Simulation summary

When unstrained ScAlO3 (Pnma) is measured, the volume is 9.30 Å³/atom (293 K, diffraction).
Q: What does rigid-ion Morse (force field) give for scandium aluminate in Cm, no. 8 (-3.6% uniaxial strain along [001])?
A: The cell volume per atom is 11.1 Å³ per atom.

Task: estimate the MEAM (force field) result for CoCu in P-6m2, no. 187 (+2% uniaxial strain along [11-20]).
Answer: cell volume per atom 11.7 Å³ per atom